Simulation summary

| compound | space group | system | theory | remark | V/N [Å³/atom] | experiment |
|---|---|---|---|---|---|---|
| Pd2PtSn | P4/mmm, No. 123 | (001)-plane biaxial strain: -3% | HISS | - | 15.4 | - |
| stannite Cu2ZnGeSe4 | I-42m | -2% biaxial strain in the (001) plane | LDA | - | 20.4 | unstrained Cu2ZnGeSe4 (I-42m): volume 21.73 Å³/atom (diffraction) |
| LiBiS2 | R-3m, No. 166 | - | PBEsol | - | 20.8 | - |
| MgCdZn2S4 | P-42m, No. 111 | - | mBEEF | - | 21.8 | - |
| RbHS | Cmcm, No. 63 | at 3 GPa | MS-PBEl | doubtful: it relaxed to a cell whose proportions differ from the given one's by over 8% | 23.4 | - |
| CaAu2F8 | C2/m | - | rVV10 | - | 15.8 | - |
| RuSbAs | Pmn21, No. 31 | - | r²SCAN | - | 19.1 | - |
| AgMn2AlO4 | I-42m, No. 121 | - | mBEEF | not the ground state | 13.1 | - |
| Lu2Ge2O7 | C2/m, No. 12 | - | r²SCAN | - | 13.6 | Lu2Ge2O7 (P41212): volume 12.57 Å³/atom (diffraction) |
| BaMgPd2 | R-3m | - | PBEsol | - | 24.2 | - |
| LuSi | Cmcm | - | r²SCAN | - | 19.8 | - |
| NbPt4 | I4/m, No. 87 | - | HSE06 | - | 15.4 | - |
| ordered Si0.75Ge0.25O2 | P-4, No. 81 | - | rigid-ion Morse (force field) | doubtful | 17.9 | - |
| Ti2IrSi3 | P4/mmm, No. 123 | - | PBEsol | - | 13.8 | - |
| CdPt5P | P4/mmm | - | HSE12 | - | 15.5 | - |
| ordered Ge0.5Si2.5C | R3m, No. 160 | - | r²SCAN | - | 15.1 | - |
| Fr3CsPt2H4 | Amm2, No. 38 | (100)-plane biaxial strain: +3% | HISS | - | 28.9 | - |
| LiYAuTl | F-43m, No. 216 | - | vdW-DF | - | 21.5 | - |
| Au3AgCu2 | P4/mmm | - | r²SCAN | - | 15.5 | - |
| L12 TaRh3 | Pm-3m | +1.2% uniaxial strain along [001] | PET-OMAD-S (machine-learned potential) | - | 14.3 | unstrained TaRh3 (Pm-3m): volume 14.38 Å³/atom (diffraction) |
| 2H delafossite CuAlO2 | - | - | rigid-ion Morse (force field) | - | 9.8 | volume 9.99 Å³/atom (diffraction) |
| InAl3Ga3P4Sb3 | Cm, No. 8 | - | HSE06 | - | 24.5 | - |
| Ga2AlP2As | I-4m2, No. 119 | at 4 GPa | r²SCAN | - | 20.2 | - |
| SrCr2C2 | I4/mmm | -0.5% biaxial strain in the (001) plane | PBEsol | - | 13.7 | - |